First-principles data

## Mo9PtCoCu (space group P4mm, No. 99)
MACE-MPA-0 (machine-learned potential) results
volume: 14.9 Å³ per atom

## In2Ga2N3As (space group Cm, No. 8)
PET-OMAD-S (machine-learned potential) results
remark: without LO-TO splitting
highest zone-center phonon: 549 cm⁻¹

## CsNaMnO3 (space group Cmcm)
r2SCAN results
magnetic moment: 0.00 μB per atom

## Sr5Ta2V2O15 (space group P-3m1)
PBE+U results
lattice constant a: 5.594 Å
lattice constant c: 11.50 Å

## Sc2CS (space group P3m1, No. 156)
r2SCAN results
electron effective mass: 1.19 electron masses

## ordered Ga0.5Al0.5N (space group Cm, No. 8), under biaxial strain of -1% in the (010) plane
PBE results
volume: 11.0 Å³ per atom

## MnFe3B4 (space group Pm), +1% biaxial strain in the (001) plane
PBE results
magnetic moment: 0.67 μB per atom

## CdI2-type stannic selenide, -2% [1-100] uniaxial strain
PBE+D3(BJ) results
lattice constant a: 3.788 Å
lattice constant c: 6.058 Å
density: 6.028 g/cm³
mean distance to the nearest neighbour: 2.708 Å
shortest distance from Sn to its first shell of neighbours: 2.708 Å
longest distance from Sn to its first shell of neighbours: 2.731 Å
experiment: unstrained SnSe2 (hexagonal layered, P-3m1): a = 3.81, c = 6.133 Å (powder X-ray diffraction); unstrained SnSe2 (trigonal, P-3m1): density = 6.01 g/cm³